Simulation summary

## W₂Sn₃S₃Se₇ (P3m1)
TPSS results
mean density of states in a window of roughly ±0.4 eV centred on EF: 0.292 states/eV per atom

## MgSb₄O₈ (P-1)
HSE06+BSE results
median optical excitation energy: 5.323 eV

## V₆GaIr (Pm-3)
GGA-PBEsol results
heat of formation: -0.38 eV atom⁻¹

## ZrMnGe (P-62m), 120° magnetic order
DFT-LDA results
remark: doubtful: it relaxed to a cell whose proportions differ from the given one's by over 8%
mean density of states in a window of roughly ±0.2 eV centred on EF: 0.596 states/eV per atom
largest on-site spin moment: 0.016 μB
E − E(FM start): -0.001 meV per Mn atom

## NiCu2 (Cmcm)
GGA-PBEsol results
V/N: 11.0 Å³/atom

## Nb₃Cu (P4/nmm)
GGA-PBEsol results
remark: without LO-TO splitting
highest Γ-point phonon frequency: 234 cm-1

## Cu4Zn2SiGeO4Te4 (Amm2)
r²SCAN results
D_calc: 6.124 g/cc
avg. NN distance rNN: 2.100 Å
lattice parameter a: 7.416 Å
lattice constant b: 7.797 Å
cell length c: 9.941 Å
average O-site bond length (4 nearest neighbors): 2.088 Å

## Y₃Ru₂Zn₄ (C2/m), +2% equibiaxial strain in (001)
HSE results
mean density of states in a window of roughly ±0.2 eV centred on EF: 0.469 states/eV per atom
strain energy: 5.087 meV atom⁻¹
average in-plane stress (tensile positive): 2.054 GPa

## EuAu (Cmcm)
r²SCAN results
mean density of states in a window of roughly ±0.2 eV centred on EF: 1.206 states/eV per atom
average electron speed at the Fermi level: 2.586 10⁵ m/s
spin polarisation of the electronic states near the Fermi level: 57.69 %
largest on-site spin moment: 6.563 μB

## chalcopyrite CuGaS₂
PET-OMat-S (machine-learned potential) results
V/N: 19.1 Å³/atom
experiment: volume 18.75 Å³/atom (diffraction)

## FeSn₂ (I4/mcm)
r²SCAN+SOC results
calculated energy gap: 0.00 eV

## Al6S2OSe6 (Imm2)
r²SCAN results
remark: doubtful
effective mass of electrons: 0.27 m_e

## RuCo6Ni (P4/mmm)
SevenNet-0 (machine-learned potential) results
heat of formation: 0.07 eV atom⁻¹

## CdIn3Ir4Rh4Al4 (P-43m)
r²SCAN results
D_calc: 12.02 g/cc
avg. NN distance rNN: 2.687 Å
lattice parameter a: 6.224 Å
average In-site bond length (8 nearest neighbors): 2.691 Å

## Lu₃GaO (Pm-3m)
r²SCAN results
Poisson's ratio from the Hill-averaged bulk and shear moduli: 0.285
polycrystalline longitudinal sound velocity: 3.927 km s⁻¹
transverse elastic wave velocity in the polycrystal: 2.152 km s⁻¹
Debye temperature ΘD from the average sound velocity: 268.1 K

## Co2Pt (Cmcm), spins up-up-down-down
GGA-PBEsol results
magnetization M: 0.00 μ_B/atom

## CBr3F (Pnma), at 4.5 GPa
r²SCAN+D3(BJ) results
distance from fluorine to the furthest atom in its first coordination sphere: 1.340 Å
relative volume change: -20.23 %

## Pb₂Zn₂Se₃Te (C2)
vdW-DF-C09 results
remark: doubtful
directionally averaged hole effective mass (harmonic mean): 0.579 m_e

## tetragonal zircon BiVO₄ (I4₁/amd), uniaxial strain ε = +0.75% along [001]
DFT-LDA results
strain energy: 0.537 meV atom⁻¹
σ_uniaxial (tensile > 0): 1.780 GPa

## CrPd₉Au₂ (P4/mmm)
r²SCAN results
lattice parameter a: 3.934 Å
cell length c: 11.87 Å
D_calc: 12.68 g/cc
avg. NN distance rNN: 2.755 Å

## FeGa₄ (P4/mmm)
PBEsol+SOC results
magnetization M: 0.29 μ_B/atom

## U₂RhMg₈ (P4/mmm)
r²SCAN results
magnetization M: 0.65 μ_B/atom

## MnCo₂Ni (P4/mmm)
r²SCAN+rVV10 results
remark: not the ground state; doubtful
V/N: 10.1 Å³/atom

## AlB₃N₂P₂ (Pmm2)
HSE results
remark: doubtful: it includes the strain energy of another functional's geometry
heat of formation: -0.34 eV atom⁻¹

## Fe₂Mn (Immm)
GGA-PBEsol results
remark: not the ground state; doubtful
lowest optical phonon frequency at Γ (imaginary shown as negative): 181.7 cm-1

## Pb₂Ge₃C (Cm), under 8 GPa pressure
GGA-PBEsol results
mean density of states in a window of roughly ±0.2 eV centred on EF: 0.118 states/eV per atom

## CdTe (P4₂/mnm), sheared by +3.38% between the [001] and [110] axes
GLLB-SC results
directionally averaged hole effective mass (harmonic mean): 0.277 m_e
experiment: unstrained CdTe (zincblende, F-43m): hole mass 0.66 m_e

## MoVSSe3 (P3m1)
DFT-LDA results
remark: doubtful: it includes the strain energy of another functional's geometry
heat of formation: -0.68 eV atom⁻¹

## W2MoNi (Fm-3m)
r²SCAN results
heat of formation: 0.29 eV atom⁻¹

## NbCu2CoAl2 (Pmma), on the lattice of NbRu2CoAl2
GGA-PBEsol results
mean density of states in a window of roughly ±0.4 eV centred on EF: 0.621 states/eV per atom
spin polarisation of the electronic states near the Fermi level: -2.11 %
largest on-site spin moment: 0.358 μB

## FrMnBi (P4/nmm)
PBEsol+SOC results
magnetization M: 0.00 μ_B/atom

## Pt₃CuAl₄ (Pmmm)
r²SCAN results
V/N: 14.1 Å³/atom